DFT results

## rhodium monotelluride in No. 166
r2SCAN+D4 results
computed energy band gap: 0.0 eV

## Zn2Ga3RhO8 in R-3m
HSE06 results
computed energy band gap: 3.5 eV

## silver bismuth sulfide in No. 15
HSE06 results
computed energy band gap: 1.7 eV
lab value: AgBiS2 (alloy, Fm-3m): band gap 0.98 eV (295 K, UV-Vis-NIR absorption)

## MgTiN₂ (magnesium titanium nitride) in No. 141
HSE06 results
computed energy band gap: 0.8 eV

## BaNbO3 in P23
r²SCAN results
computed energy band gap: 0.0 eV

## V7SbO20 in P1
HSE06 results
computed energy band gap: 2.8 eV

## Tl₂Hg₄AlCl₉ (thallium mercury aluminum chloride) in No. 1
HSEsol results
computed energy band gap: 4.1 eV

## Mo-Cu-Al compound Mo₂CuAl₅ in No. 115
revTPSS results
computed energy band gap: 0.0 eV

## SrRhGa₄Si₂ (strontium rhodium gallium silicide) in No. 123
r²SCAN results
computed energy band gap: 0.0 eV

## SrHgO₂ (strontium mercury oxide) in No. 166
HSE06 results
computed energy band gap: 4.0 eV

## Tl₆TeO₁₂ in No. 148
HSE06 results
computed energy band gap: 0.8 eV

## sodium metavanadate in No. 9
DD-RSH-CAM results
computed energy band gap: 4.2 eV
lab value: NaVO3 (C2/c): band gap 3.1 eV (powder, 295 K, diffuse reflectance)

## Ag-Bi compound AgBi₃ in No. 166
r2SCAN+rVV10 results
computed energy band gap: 0.0 eV

## ordered Li₂Mg₀.₇₅Cd₀.₂₅SiTe₄ in No. 81
HSE06 results
computed energy band gap: 2.5 eV

## Hf₂ON₂ in No. 1
G0W0 with spin-orbit coupling results
computed energy band gap: 3.2 eV

## CuPtO₂ (copper platinum oxide) in No. 53
HSE06 results
computed energy band gap: 2.5 eV

## ZnPd₃O₇ (zinc palladium oxide) in No. 148
PBE0 results
computed energy band gap: 3.5 eV

## Ca₂LuInSe₄ (calcium lutetium indium selenide) in No. 65
HSE06 results
computed energy band gap: 1.4 eV

## Ca₂MgTe₃ (calcium magnesium telluride) in No. 10
G0W0 with spin-orbit coupling results
computed energy band gap: 3.2 eV

## CsZnGaTe3 in C2/c
HSE06 results
computed energy band gap: 2.1 eV

## Sr4Ga8Ge15 in R3
r2SCAN+rVV10 results
computed energy band gap: 0.7 eV

## BaZn₂Se₃ (barium zinc selenide) in No. 31
HSE06 results
computed energy band gap: 2.4 eV

## NaMgScTeSe₂ in No. 44
HSE06 results
computed energy band gap: 1.5 eV

## SrTa₂N₄ (strontium tantalum nitride) in No. 4
HSE06 results
computed energy band gap: 3.8 eV